Computed values

Compound  Space group  Case  experiment  Theory  Remark  Atomic volume [Å^3/atom]
MgFePt2  P4/mmm, #123  ε_biax = +0.5% in the (001) plane  -  SevenNet-l3i5 (machine-learned potential)  doubtful: it relaxed to a cell whose proportions differ from the given one's by over 8%  14
Zr2P2TeSe  Imm2, #44  -  -  HSE06 hybrid DFT  -  20
TiCoAg  I4mm  -  -  HSE06 hybrid DFT  -  14
Co2Ni2GeSi  P4mm, #99  -  -  GGA-PBEsol  -  11
chalcopyrite ZnGeN2  -  ε_biax = -0.5% in the (001) plane  unstrained ZnGeN2 (Pna21): volume = 11.40 Å³/atom (diffraction)  r2SCAN meta-GGA  -  11
SiC  Cmmm  at 3 GPa  SiC (24-layer polytype, R3m) at ambient pressure: volume = 10.37 Å³/atom (diffraction)  r2SCAN+D3(BJ)  -  14
TaNbN2  Pmm2, #25  -  -  HSE06 hybrid DFT  -  11
NaGeAs  R3m, #160  -  -  r2SCAN meta-GGA  -  23
Cd3MgS2Se2  P3m1, #156  -  -  PET-OMat-S (machine-learned potential)  -  27
SnTi2S2Se4  C2  -  -  r2SCAN+rVV10  -  23
MgScCuP2  P3m1, #156  -  -  PET-MAD-S 1.6 (machine-learned potential)  -  18
Cd4Co  I4/m, #87  ε_biax = +0.75% in the (001) plane  -  GGA-PBEsol  -  18
Mn3FeAl4  P4/mmm  -  -  HSE03  doubtful: it relaxed to a cell whose proportions differ from the given one's by over 8%  15
Li6As2O6SeS  R3  -  -  r2SCAN meta-GGA  -  15
CdHg5S2Se4  P1, #1  -  -  Stillinger-Weber (force field)  -  27
SrAl2P2  R-3m, #166  -  -  PET-OMat-S (machine-learned potential)  -  23
TaMoIr10  C2/m, #12  -  -  GGA-PBEsol  -  14
Ag2Cd2I3Cl3  Cm  -  -  GGA-PBEsol  -  29
Co2FeAl  Fm-3m  +1.5% uniaxial strain along [111]  -  GGA-PBEsol  -  11
Ga2AlP2As  P-3m1, #164  -  -  GGA-PBEsol  -  17
CsKAsH  P3m1, #156  -  -  BEEF-vdW  -  37
ZrAl3-type Pd3In  I4/mmm  +1% biaxial strain in the (100) plane  -  OFR2  -  16
TiTa2V3N6  P3m1  -  -  GGA-PBEsol  -  9
La10CuAu  I4/mmm, #139  -  -  SevenNet-l3i5 (machine-learned potential)  doubtful: it relaxed to a cell whose proportions differ from the given one's by over 8%  34